Na2Te in Fm-3m
functional: r2SCAN meta-GGA
V/N: 32.1 A^3/atom
experiment: volume = 32.60 Å³/atom (diffraction)

Ta3SiC2 in P63/mmc
functional: r2SCAN meta-GGA
V/N: 12.8 A^3/atom